How well do first-principles methods describe MgLa4Ru (F-43m)?

### Lattice constant a
| source | value | notes |
|---|---|---|
| lab | 14.336 Å | powder X-ray diffraction |
| DFT (r2SCAN) | 14.32 Å | calculated |